First-principles data

DFT (r2SCAN) run on Hg5S2Te4Zn (P3m1), ε_[1-100] = +2%, uniaxial finished: average lateral strain = -0.680 %
DD-RSH-CAM run on F6GeZn (P-31c) finished: calculated band gap = 11.37 eV
DFT (r2SCAN) run on As2Sr3 (P-3m1) (remark: doubtful: it relaxed to a cell whose proportions differ from the given one's by over 8%) finished: second-order elastic constant C13 = 29.79 GPa, second-order elastic constant C33 = 21.96 GPa, second-order elastic constant C44 = 29.65 GPa, Hill-averaged Poisson ratio = 0.295, isotropic aggregate VP = 3.258 km/s, transverse sound velocity vt of the polycrystalline aggregate = 1.756 km/s
r2SCAN+D3(BJ) run on PtSe3TeZr (Cm), P = 1.5 GPa finished: unit cell dimension a = 13.88 Å, unit-cell parameter b = 3.724 Å, unit-cell edge length c = 6.242 Å, ρ_calc = 7.446 g/cc, mean nearest-neighbor separation = 2.575 Å, minimum distance from Se to its nearest neighbors = 2.527 Å
MACE-MPA-0 (machine-learned potential) run on As2ClNdO4 (P4/mmm) finished: formation energy from the elements = -1.77 eV atom⁻¹
DFT (PBEsol) run on BaGeMg4Si2 (P4/mmm) finished: formation energy from the elements = -0.36 eV atom⁻¹
DFT (r2SCAN) run on Au2In2Sb (P-3m1), +2% isotropic strain within the (0001) plane (remark: doubtful) finished: distance from Au to its farthest first-shell neighbor = 3.012 Å
MACE-MPA-0 (machine-learned potential) run on HfNV2 (Cmc21) finished: lowest zone-centre optic mode frequency (negative when imaginary) = 78.39 1/cm
PET-OMat-S (machine-learned potential) run on Co3IrTa2 (R-3m) finished: second-order elastic constant C44 = 122.6 GPa, Hill-averaged Poisson ratio = 0.288, isotropic aggregate VP = 5.206 km/s, transverse sound velocity vt of the polycrystalline aggregate = 2.839 km/s, ΘD (elastic) = 395.7 K
DFT (PBEsol) run on AuCuGa2La (P4/nmm), +0.5% isotropic strain within the (001) plane (remark: doubtful) finished: energy relative to the unstrained structure = 0.432 meV/atom
hybrid DFT (HSE06) run on LaMnO6Sb (P312) (remark: doubtful) finished: hole eff. mass (directional harmonic avg.) = 3.036 m_e
DFT (LDA) run on NiAs-type BeTe (P63/mmc), at 20 GPa finished: calculated band gap = 0.00 eV [experiment: BeTe (zinc blende, F-43m) at ambient pressure: band gap = 2.8 eV (300 K, indirect, optical reflection)]
rVV10 run on AlN (Fm-3m), -1.5% uniaxial strain along [001] finished: atomic volume = 8.5 Å³/atom [experiment: unstrained AlN (P63mc): volume = 10.43 Å³/atom (diffraction)]
DFT (r2SCAN) run on NiPd2Si4 (C2/m), ε_[100] = -1.6%, uniaxial finished: atomic volume = 14.7 Å³/atom
DFT (r2SCAN) run on Zr4Ti4CuAg3 (Cm), +1.5% biaxial strain in the (010) plane finished: N(E) within ~0.4 eV of EF = 0.781 states/eV per atom, energy relative to the unstrained structure = 3.609 meV/atom, average in-plane stress (tensile positive) = 2.079 GPa
optB88-vdW run on Ge3Ir2 (C2/c), constrained to the Co2Ge3 lattice finished: N(E) within ~0.2 eV of EF = 0.270 states/eV per atom
DFT (LDA) run on beta-Ge2Mo finished: ΘD (elastic) = 537.2 K
SG4 run on AsGa4N2P (Pmm2) (remark: doubtful: it includes the strain energy of another functional's geometry) finished: formation energy from the elements = 0.22 eV atom⁻¹
DFT (LDA) run on AlBrI2 (C2/m) finished: atomic volume = 37.3 Å³/atom
DFT (PBEsol) run on CaI4K2 (C2/m) (remark: doubtful) finished: effective mass of electrons = 0.70 m_e
DFT (PBEsol) run on BaSr2CaHf2Ti2O12 (R3m) finished: effective mass of electrons = 0.95 m_e
revPBE0 run on Al2Cu2HgS5 (P1), Cm ordering, 37% unlike pairs (remark: doubtful: it includes the strain energy of another functional's geometry) finished: E_rel (reference: Cm ordering, 68% unlike pairs) = 114.0 meV/atom
HLE16 run on FeRb2Se2 (Ibam) finished: net magnetic moment μ = 0.80 μB/atom
DFT (PBEsol) run on BaO3Zr (I4/mcm) finished: atomic volume = 14.6 Å³/atom [experiment: BaO3Zr (Pm-3m): volume = 14.73 Å³/atom (diffraction)]
hybrid DFT (HSE06) run on Co3Ge3NiSi (R3), -2.4% isotropic strain within the (10-10) plane finished: atomic volume = 11.3 Å³/atom
DFT (PBEsol) run on Cu2SiSe3 (Cm), Cm order with 50% unlike pairs (remark: doubtful: it relaxed to a cell whose proportions differ from the given one's by over 8%) finished: atomic volume = 20.7 Å³/atom
PET-OMat-S (machine-learned potential) run on CsKTeSe (P3m1) finished: VRH shear modulus G = 5.81 GPa, Young's modulus (Voigt–Reuss–Hill average) = 14.91 GPa, second-order elastic constant C11 = 21.12 GPa, second-order elastic constant C12 = 11.05 GPa, second-order elastic constant C13 = 6.37 GPa, second-order elastic constant C33 = 16.20 GPa
OFR2 run on As2GaIn3P2 (C2) (remark: doubtful: it includes the strain energy of another functional's geometry) finished: energy relative to the Amm2 ordering = 0.331 meV/atom
DFT (PBEsol) run on BrMgO6Tl (P-31c) finished: atomic volume = 11.6 Å³/atom
DFT (PBEsol) run on MoCo3Si5 (P3m1) finished: second-order elastic constant C33 = 329.6 GPa, second-order elastic constant C44 = 87.85 GPa, Hill-averaged Poisson ratio = 0.306, isotropic aggregate VP = 7.395 km/s, transverse sound velocity vt of the polycrystalline aggregate = 3.910 km/s, ΘD (elastic) = 553.4 K
DFT (PBEsol) run on GaLa2Te (P4/mmm) finished: B0 = 57 GPa
SG4 run on CoHf3Ni2Si3 (P3m1) finished: atomic volume = 15.9 Å³/atom